With r2SCAN, we obtain for CaVH4 (P4/mmm) (no spin) a volume of 8.5 Å³ per atom. Calculations on Tl3BO3 (P63/m, #176) with r2SCAN yield an electronic permittivity by r2SCAN of 5.71. With PBEsol, we obtain for Y2Co12Ni5 (R3m, #160) a formation energy of -0.11 eV per atom. Calculations on RbPbCl3 (Cmcm) with r2SCAN+rVV10 yield a volume of 30.6 Å³ per atom. With r2SCAN+rVV10, we obtain for TiSBr (Pmmn) a volume of 21.8 Å³ per atom. Calculations on ScOsIr2 (P4/mmm, #123) with r2SCAN yield a shear modulus of 117 GPa and a Young's modulus of 306 GPa. Calculations on Re2CuSnSb4 (I-42m, #121) with r2SCAN yield a calculated band gap of 0.00 eV. With HSE06, we obtain for SbTeI (C2/m) a calculated least direct gap of 1.64 eV. Calculations on Ra2MnReO6 (P-3m1, #164) with r2SCAN yield a calculated band gap of 0.45 eV. Calculations on KLaS2 (R-3m, #166) with r2SCAN yield a shear modulus of 25 GPa and a Young's modulus of 62 GPa. With r2SCAN+U, we obtain for Na2Cu2Mn3O10 (C2/m) a formation energy of -1.53 eV per atom. Calculations on FeNiB (Ima2, #46) with r2SCAN yield a density of 7.81 g/cm³, an energy above competing phases of 51 meV/atom, a cohesive energy of 5.38 eV/atom and a states at Fermi level of 0.48 per eV per atom. With PBE linear response, mean field, we obtain for MnNi3 (P63/mmc, #194) (transition: Curie) a mean-field Curie temperature by linear response of 566 K. Calculations on tetragonal LaOCl (P4/nmm, #129) with vdW-DF3-opt2 yield a volume of 19.2 Å³ per atom. In experiments on LaOCl (P4/nmm), the volume is 19.46 Å³/atom (diffraction). With r2SCAN+rVV10, we obtain for PbI2 (Pa-3) a density of 6.20 g/cm³, an energy above competing phases of 44 meV/atom and a cohesive energy of 2.69 eV/atom. Measurements on PbI2 (2H, P-3m1) find a density of 6.16 g/cm³. Measurements on PbI2 (P-3m1) find a cohesive energy of 1.97 eV per atom. Calculations on LiNiFeO4 (P2/m, #10) (double counting: following, kelvin: 600) with PBEsol+DMFT at 600 K, paramagnetic yield a paramagnet's gap by DMFT of 0.4 eV, a paramagnet's largest lasting local moment along one axis by DMFT of 4.7 μB and a largest instantaneous local moment along one axis by DMFT of 4.70 μB. With PBE, we obtain for In2ZrCl6 (Fm-3m, #225) a calculated least direct gap of 3.30 eV. Calculations on Sr2CrWO6 (I4/mmm, #139) with r2SCAN+U yield a magnetic moment of 0.00 μB per atom. Calculations on CsLuCl4 (P2/c) with PBE yield a density of 3.26 g/cm³, an energy above competing phases of 27 meV/atom and a cohesive energy of 4.00 eV/atom. Calculations on NbZn (R-3m) with r2SCAN+rVV10 yield a formation energy of -0.20 eV per atom. With r2SCAN, we obtain for BaPt5Pb3 (Cmcm) a formation energy of -0.36 eV per atom. With r2SCAN+U, we obtain for KTl3CrF5 (R-3m) a volume of 20.4 Å³ per atom. With PBE+U, we obtain for MnBO3 (C2/c, #15) a density of 3.96 g/cm³. With r2SCAN, we obtain for RuPS (P21/c) a density of 6.04 g/cm³, an energy above competing phases of 12 meV/atom and a cohesive energy of 4.90 eV/atom. Experiment gives it a density of 6.04 g/cm³ (arsenopyrite type, 298 K, X-ray density). Calculations on ZnScF5 (I41md, #109) with PBE yield a volume of 15.6 Å³ per atom. Calculations on TlAgF6 (P-1) with r2SCAN yield a density of 6.51 g/cm³, an energy above competing phases of 36 meV/atom and a cohesive energy of 2.83 eV/atom. With r2SCAN, we obtain for BaCo(CO3)2 (R-3, #148) a density of 4.26 g/cm³ and a cohesive energy of 5.79 eV/atom. With r2SCAN, we obtain for CaCdS2 (P3m1, #156) a formation energy of -1.53 eV per atom. With HSE06, we obtain for CaBeF4 (I41/amd, #141) a calculated least direct gap of 10.26 eV and a density of 2.84 g/cm³. With r2SCAN, we obtain for K2LaClF4 (P4/mmm) an electronic permittivity by r2SCAN of 2.31. Calculations on Ba4CoNbO8 (Cmmm, #65) with r2SCAN yield a magnetic moment of 0.00 μB per atom. Calculations on Bi2F9 (R-3, #148) with r2SCAN+rVV10 yield a formation energy of -2.04 eV per atom.